NaNO2 (Imm2) (at 5 GPa) was studied in PET-OMat-S (machine-learned potential) (remark: without LO-TO splitting), where its highest-frequency Γ mode without LO–TO splitting equals 1336 1/cm. In the lab, NaNO2 (ferroelectric, Imm2) at ambient pressure shows a highest zone-centre phonon of 1320 cm⁻¹ (298 K, nu1 internal mode, A1; only TO frequencies listed). Within LDA, MoAs2 (molybdenum diarsenide) (#12) ((001) biaxial strain, ε = -1.6%) is found to have a density of states N(E) averaged over approximately E_F ± 0.2 eV of 0.327 states/eV per atom. ordered Ga0.25Al0.75N (#215) ((001) biaxial strain, ε = +1.5%) was studied in r2SCAN, where its V/N equals 10.8 A^3/atom. Within r2SCAN+rVV10, δ-Al3Ni2 (-2% uniaxial strain parallel to [11-20]) is found to have a density of states N(E) averaged over approximately E_F ± 0.2 eV of 0.237 states/eV per atom. MoPt (#129) was studied in PBEsol, where its electrical resistivity at 300 K equals 10.4 micro-ohm cm. Within BEEF-vdW, Sc2InAlN4 (P4mm) is found to have a formation enthalpy of -1.03 eV per atom. Within vdW-DF-C09, BaGa4Al3 (#123) is found to have a V/N of 21.6 A^3/atom. Hf3Ni (P4/mmm) was studied in PBEsol, where its formation enthalpy equals -0.22 eV per atom. Within HSE06, K2ThCu2S4 (#12) (under 4.5 GPa pressure) is found to have a min. optical phonon freq. at Γ (imag. as negative) of 81.65 1/cm. Within HSE12s+SOC, LaCo2Si2 (#69) is found to have a V/N of 15.7 A^3/atom. Measurements on LaCo2Si2 (I4/mmm) find a volume of 16.27 Å³/atom (diffraction). K3Ag3Sb2 (R-3m) was studied in r2SCAN, where its average electron effective mass equals 0.29 m_0. Within AM05, Nb11Ru (#71) is found to have a calculated band gap of 0.00 eV.